How well do first-principles methods describe U2Rh2In (P4/mbm)?

Band gap
- calculated, rev-vdW-DF2+SOC: 0.00 eV
- calculated, DFT-HSE06: 0.00 eV
- calculated, DFT-r2SCAN: 0.00 eV
- calculated, WC: 0.00 eV
- calculated, DFT-PBEsol: 0.00 eV
- calculated, DFT (LDA): 0.00 eV
- calculated, BEEF-vdW: 0.00 eV
- expt.: 0 eV (a metal, no gap)

Lattice constant c
- calculated, DFT-PBEsol: 3.478 Å
- expt.: 3.605 Å (X-ray diffraction)

Lattice constant a
- calculated, DFT-PBEsol: 7.54 Å
- expt.: 7.553 Å (X-ray diffraction)